AgGaTe2 (space group Amm2), ε_[010] = -2.4%, uniaxial by HSE06 → electronic DOS in a window of about ±0.4 eV centered on the Fermi energy 0.138 states/eV per atom
HgZn4S3Se2 (space group Imm2) by r²SCAN → formation energy per atom -0.8 eV atom⁻¹
La3CuSiSe7 (space group P63) by PBEsol → electron effective mass 0.67 m₀
BaZn2 (space group C2/c) by HSE06 → electronic DOS in a window of about ±0.4 eV centered on the Fermi energy 0.530 states/eV per atom
Ti2TaMoGeSi (space group Pm), +1.2% shear strain between [001] and [010] by PBEsol → electronic DOS in a window of about ±0.4 eV centered on the Fermi energy 0.686 states/eV per atom, energy difference ΔE with respect to the unstrained lattice 0.963 meV atom⁻¹, σ_shear 1.690 GPa
Ag8In3Sn (space group R3m) by optPBE-vdW → formation energy per atom 0.0 eV atom⁻¹
GaGdO3 (space group Cmcm) by HSE06 → magnetic moment per atom 1.4 Bohr magnetons per atom
CsAg2AuS2 (space group C2/c) by r²SCAN → calculated minimum direct band gap 2.261 eV
Pd2Si3 (space group P-4c2) by LAK → electronic DOS in a window of about ±0.4 eV centered on the Fermi energy 0.361 states/eV per atom
Nb2Fe3Sn2 (space group R3m) by PET-OMat-S (machine-learned potential) → lowest optical phonon frequency at Γ (imaginary shown as negative) 120.1 cm⁻¹
Nb4W3Mo2 (space group P-3m1) by MACE-MPA-0 (machine-learned potential) → cell volume per atom 17 A^3/atom
Fe4CoNi2 (space group Fmm2), +2% equibiaxial strain in (001) by PBEsol → lattice parameter along the a axis 2.895 Å, lattice constant b 3.998 Å, c 26.93 Å, density 8.516 g/cc, mean nearest-neighbour (NN) spacing 2.398 Å, min. Co–1NN distance 2.409 Å
Ta3ReS6Se2 (space group Imm2), -1.5% equibiaxial strain in (010) by rVV10 → electronic DOS in a window of about ±0.4 eV centered on the Fermi energy 0.363 states/eV per atom, energy difference ΔE with respect to the unstrained lattice 6.632 meV atom⁻¹, half-trace of the in-plane stress tensor (compression negative) -3.558 GPa
H3GaNF3 (space group Aem2), +0.75% equibiaxial strain in (010) by GLLB-SC (remark: doubtful) → direction-averaged hole mass mh (harmonic mean) 6.061 m₀
MoPt3 (space group R-3m) by HSE06 → cell volume per atom 15 A^3/atom
Sb2STe2 (space group P2/m) by BEEF-vdW → formation energy per atom -0.1 eV atom⁻¹
Cs2ZnSi (space group Cmcm) by PBEsol → calculated minimum direct band gap 0.498 eV
Ta6CuAu (space group P4/mmm) by r²SCAN → cell volume per atom 17 A^3/atom
ScAuHg (space group P4/mmm) by HSE12s → electronic DOS in a window of about ±0.2 eV centered on the Fermi energy 0.358 states/eV per atom
HP1-SiS2 (space group P21/c), ε_[001] = -3.6%, uniaxial by HSE06+BSE → binding energy of the first direct exciton 0.711 eV, 589 nm refractive index with excitonic contributions included 2.337
V2Ti2O7 (space group Fd-3m) by HSE12s → maximum local spin moment 1.930 μ_B
SrWAs3 (space group C2/m) by PBEsol → cell volume per atom 26 A^3/atom
β-Bi2O3 by PET-OMat-S+D3(BJ) (machine-learned potential) → cell volume per atom 17 A^3/atom; vs measured: volume = 16.91 Å³/atom (diffraction)
VS2 (space group Pa-3) by PBEsol+DMFT → largest local d moment surviving at long times in the paramagnet 2.928 μ_B, max. d-shell μ_inst 3.106 μ_B
C13H10P4O5 (space group C2) by r²SCAN+D3(BJ) → density 1.621 g/cc, mean nearest-neighbour (NN) spacing 1.242 Å, lattice parameter along the a axis 20.42 Å, lattice constant b 5.527 Å, c 6.930 Å, β angle of the conventional unit cell 104.2 °
Fe2Co3Ga (space group P-3m1) by TM → magnetic moment per atom 1.6 Bohr magnetons per atom
MoNO5 (space group C2/c), pressure: 4 GPa by r²SCAN → electronic DOS in a window of about ±0.4 eV centered on the Fermi energy 0.183 states/eV per atom, spin polarisation of the electronic states near the Fermi level 90.82 %, maximum local spin moment 0.888 μ_B
Ti3VSe3Te5 (space group P3m1) by HSE06 → magnetic moment per atom 0.1 Bohr magnetons per atom
rutile WO2 (space group P42/mnm), at 4.5 GPa by optB88-vdW → cell volume per atom 11 A^3/atom; vs measured: WO2 (P21/c) at ambient pressure: volume = 11.09 Å³/atom (diffraction)
WTi4 (space group C2/m) by GAM → electronic DOS in a window of about ±0.2 eV centered on the Fermi energy 1.456 states/eV per atom
NaAlTe2 (space group P-3m1) by PBEsol → lattice parameter along the a axis 4.051 Å, c 7.457 Å, density 4.782 g/cc, mean nearest-neighbour (NN) spacing 2.901 Å
Ti3VSe8 (space group P-3m1) by rev-vdW-DF2 → cell volume per atom 21 A^3/atom